First-principles data

In2GaAlO6 (Cm), +3.38% shear strain between [100] and [010] | optB88-vdW (remark: doubtful: the differences between the cells may be largely numerical noise or rounding) | mh* (harmonic average over directions): 6.088 m_0
orthorhombic NbSe2F (Amm2) | DFT (LDA) | computed electronic band gap: 0.00 eV
orthorhombic In2GaNAs2 (Imm2) | PET-OMat-S (machine-learned potential) | E_f: -0.05 eV atom⁻¹
monoclinic NiAl (C2/m), (010) plane strained biaxially by -2% | PET-MAD-S 1.6 (machine-learned potential) | mean atomic volume: 12.0 Å³ per atom [measured: unstrained NiAl (Pm-3m): volume 11.96 Å³/atom (diffraction)]
tetragonal SrCaRu2O6 (I-42m) | DFT-r2SCAN (remark: doubtful: it includes the strain energy of another functional's geometry) | E_f: -2.06 eV atom⁻¹
RuCoNiPdSi8 (R3m) | r2SCAN+rVV10 | E_f: -0.33 eV atom⁻¹
trigonal WSSe (P3m1), using the GeSSe cell parameters | rev-vdW-DF2 | DOS within ~0.2 eV of EF: 0.401 states/eV per atom | avg. Fermi velocity vF: 2.698 10⁵ m/s | G_VRH: 26.84 GPa | VRH Young's modulus: 59.50 GPa | elastic constant C11: 103.8 GPa | elastic constant C12: 3.39 GPa
trigonal Al3PAsSb (P3m1) | DFT-PBE | elastic constant C13: 32.12 GPa | elastic constant C33: 130.6 GPa | elastic constant C44: 32.28 GPa | ν_VRH: 0.256 | empirically estimated Vickers hardness: 5.575 GPa | longitudinal sound speed in the polycrystalline material: 5.703 km/s
trigonal SrGaAl2Si (P-3m1) | DFT-r2SCAN | computed electronic band gap: 0.00 eV
monoclinic HfTiGeSi3 (C2) | PET-OMat-S (machine-learned potential) (remark: without LO-TO splitting) | highest optical phonon frequency at Γ: 368 1/cm
monoclinic Mn2PBr (Cm) | DFT-PBEsol | DOS within ~0.4 eV of EF: 0.412 states/eV per atom | maximum local spin moment: 3.689 Bohr magnetons
orthorhombic RuIrNiCu (Pmm2), uniaxial [100] strain of -0.5% | PET-OMat-S (machine-learned potential) | elastic strain energy: 0.336 meV per atom | axial stress under uniaxial loading (tensile positive): -1.682 GPa
trigonal ScAl3O6 (P-3m1) | DFT-PBE | lattice parameter a: 3.137 Å | c-axis lattice parameter: 11.71 Å | ρ_calc: 3.694 g/cm^3 | average distance from each atom to its closest neighbor: 1.909 Å | minimum distance from Al to its nearest neighbors: 1.811 Å | longest Al–neighbour distance in the first coordination sphere: 2.032 Å
cubic MnTe (Fm-3m) | RPBE (remark: not the ground state) | mean atomic volume: 25.4 Å³ per atom [measured: MnTe (P63/mmc): volume 26.62 Å³/atom (diffraction)]
rhombohedral BaTiO3 (R3m), +3% biaxial strain in the (0001) plane | DFT-PBEsol (remark: without LO-TO splitting) | highest optical phonon frequency at Γ: 516 1/cm [measured: unstrained BaTiO3 (R3m): highest zone-centre phonon 522 cm⁻¹ (single crystal, Raman scattering)]
WTe2, two-dimensional structure, isotropic in-plane strain of -1% | DFT-PBEsol | computed direct band gap: 1.352 eV
SnBi2Te4, two-dimensional structure | DFT-PBEsol (remark: without LO-TO splitting) | highest optical phonon frequency at Γ: 146 1/cm
trigonal MnCr2CoGe2 (P3m1) | SevenNet-l3i5 (machine-learned potential) (remark: not the ground state) | mean atomic volume: 12.4 Å³ per atom
hexagonal Mo3CrN4 (P-6m2), (0001) plane strained biaxially by +0.8% | DFT-PBE | mean atomic volume: 9.7 Å³ per atom
monoclinic AlGaHfMoO8 (Cm) | DFT-r2SCAN | electron effective mass: 2.01 m_0
tetragonal Zn4GeSiO8 (I-4) | PBEsol+D3 | electron effective mass: 0.28 m_0
tetragonal TiTaAg2 (P4/mmm) | PET-OMat-S (machine-learned potential) | mean atomic volume: 17.4 Å³ per atom
hexagonal Pd2Si (P6_3/mmc), under 6 GPa | DFT-PBEsol | mean atomic volume: 13.5 Å³ per atom [measured: Pd2Si (P-62m) at ambient pressure: volume 13.94 Å³/atom (diffraction)]
cubic ordered Mg0.75Zn0.25O (Pm-3m) | DFT-PBE | G_VRH: 103.4 GPa | VRH Young's modulus: 254.1 GPa | ΔE (vs. Cmmm phase): -0.89 meV per atom